When Cs2CuF6 (Fm-3m) (-3% biaxial strain in the (001) plane) is calculated with rSCAN, the largest spin moment on one atom is 0.521 μB.
When TiZr$_2$N$_3$ (C2/m, monoclinic) is calculated with DFT-PBE, the volume is 11.3 Å³/atom.
When InPdLa (P$\bar{6}$2m, hexagonal) is calculated with PW91 (remark: doubtful: it includes the strain energy of another functional's geometry), the formation energy is -0.81 eV/atom.
We ran DFT (LDA) on 24R-SiC and found that its volume is 10.3 Å³/atom. As measured, it has a volume of 10.37 Å³/atom (24-layer polytype, diffraction).